SrCuTeF (space group P4/nmm, #129), +1.2% axial strain in the [100] direction
functional: GGA-PBEsol
volume: 20.0 Å³/atom

La2FeAlO6 (space group I4/m), +1.5% biaxial strain in the (001) plane
functional: SevenNet-0 (machine-learned potential)
remark: not the ground state
volume: 12.0 Å³/atom

Mo₂WRh₅ (space group Amm2, #38)
functional: HISS+SOC
volume: 13.9 Å³/atom

1T-PdSe2 (space group P-3m1)
functional: vdW-DF2
volume: 24.0 Å³/atom
observed: PdSe2 (Pbca): volume 21.20 Å³/atom (diffraction)